Calculated properties

[r²SCAN] Y4CSe3 (Cmmm): atomic volume = 22.2 Å3/atom
[r²SCAN] ScFe4P12 (Im-3): atomic volume = 13.5 Å3/atom
[r²SCAN] Ir2CuZn8 (Immm): atomic volume = 14.1 Å3/atom
[r²SCAN] K2SeCl2F4 (I4/mmm): atomic volume = 19.9 Å3/atom
[r²SCAN] La₄In₂C (I4₁/amd, No. 141): atomic volume = 29.1 Å3/atom
[r²SCAN] AgGaO(SeO₄) (C2/c, No. 15): atomic volume = 12.3 Å3/atom
[r²SCAN] Y8C3NSe3 (R-3m): atomic volume = 20.7 Å3/atom
[r²SCAN+U+rVV10] KNaFe₂Cl₈ (C2/m, No. 12): atomic volume = 28.4 Å3/atom
[r²SCAN+rVV10] K₂Y₂TeS₆ (C2/m, No. 12): atomic volume = 27.3 Å3/atom
[r²SCAN+U] Sr₃NdTi₄O₁₂ (Pm, No. 6): atomic volume = 11.9 Å3/atom
[r²SCAN] K3Ag(SCN)4 (P21/c): atomic volume = 21.9 Å3/atom [experiment: volume = 21.78 Å³/atom (293 K, diffraction)]
[r²SCAN+rVV10] C₂₈H₃₄N₄ (P1̄, No. 2): atomic volume = 8.4 Å3/atom